trigonal Se (P3221), +0.5% biaxial strain in the (0001) plane; r2SCAN+rVV10; atomic volume 27.0 Å3/atom [measured: unstrained Se (P3121): volume = 26.10 Å³/atom (diffraction)]
zinc-blende GaAs (F-43m); GFN1-xTB (tight binding) (remark: without LO-TO splitting); highest phonon wavenumber at q = 0 (without LO–TO splitting) 213 cm^-1 [measured: highest zone-centre phonon = 267.5 cm⁻¹ (zone-centre TO phonon)]